DFT results

Task: estimate the rev-vdW-DF2 result for monoclinic ZrBrClF (#11).
Answer: formation energy -2.21 eV/atom

Q: What does GGA-PBEsol give for orthorhombic Y2Ru3Ge5 (#72)?
A: The mean linear thermal expansion at 300 K in the full quasi-harmonic approximation by PBEsol is 10.1 10⁻⁶/K and the share of the other modes' expansion at 300 K that stiffening modes cancel, by PBEsol is 0.0 %.

Q: What does r²SCAN+rVV10 give for rhombohedral EuCl9 (#148)?
A: The formation energy is -0.95 eV/atom.

When Ta2AlC (P63/mmc) is measured, the density is 11.82 g/cm³ (theoretical density from lattice parameters).
Q: What does r²SCAN+rVV10 give for Ta2AlC MAX phase (#194)?
A: The density is 11.74 g/cm³, the energy above competing phases is 8 meV/atom, the cohesive energy is 7.63 eV/atom and the states at Fermi level is 0.31 per eV per atom.

Q: What does phonons alone in PBEsol, at 300 K give for hexagonal Zr2BCl (#194)?
A: The mean free path of electrons at 300 K is 12.9 nm.

Q: What does r²SCAN give for hexagonal K2Hg2SnSb (#187)?
A: The density is 5.71 g/cm³, the energy above competing phases is 59 meV/atom, the cohesive energy is 1.74 eV/atom and the states at Fermi level is 0.21 per eV per atom.

Task: estimate the r²SCAN result for KCuSn4Te5 (I-4).
Answer: net magnetic moment 0.00 μB/atom

In the lab, NaH (Fm-3m) shows a formation enthalpy of -56.44 kJ/mol, or -0.2925 eV/atom (powder, 298 K, calorimetry).
Task: estimate the r²SCAN result for cubic NaH (#225).
Answer: formation energy -0.29 eV/atom

Task: estimate the HSE result for tetragonal Na2SrTa2O7 (#139).
Answer: theoretical band gap 3.72 eV

Q: What does r²SCAN+rVV10 give for hexagonal La2Ge2I (#194)?
A: The density is 6.37 g/cm³, the energy above competing phases is 121 meV/atom, the cohesive energy is 4.68 eV/atom and the states at Fermi level is 0.32 per eV per atom.

Q: What does r²SCAN+rVV10 give for cubic Zn2Te (#225)?
A: The volume is 24.7 Å³/atom.

Task: estimate the r²SCAN result for cubic PaRhPb (#216).
Answer: density 12.35 g/cm³, energy above competing phases 69 meV/atom and cohesive energy 5.42 eV/atom

Q: What does r²SCAN give for tetragonal LiBeP (#129) (temperature: 300)?
A: The lattice thermal conductivity in its best direction at 300 K by the Boltzmann equation in r2SCAN is 11.06 W/(m K), the lattice thermal conductivity in r2SCAN at 300 K in the worst direction is 5.17 W/(m K), the ratio of the lattice thermal conductivity in r2SCAN at 300 K in the best direction to that in the worst is 2.1, the mean lattice thermal conductivity with one isotope of each element at 300 K by the Boltzmann equation in r2SCAN is 9.23 W/(m K), the mean width of the phonons, as a share of their frequency, at 300 K by the Boltzmann equation in r2SCAN is 2.0 % and the free path beyond which half of the heat is carried at 300 K by the Boltzmann equation in r2SCAN is 13.4 nm.

Task: estimate the Boltzmann equation in r²SCAN result for trigonal Mg3Nb6O11 (#164).
Answer: mean lattice thermal conductivity at 300 K by the Boltzmann equation in r2SCAN 18.18 W/(m K)

Task: estimate the rev-vdW-DF2 result for monoclinic KLiBi2O4 (#5).
Answer: volume 17.5 Å³/atom

Task: estimate the GGA-PBE result for CsCl-type ZrPd.
Answer: net magnetic moment 0.00 μB/atom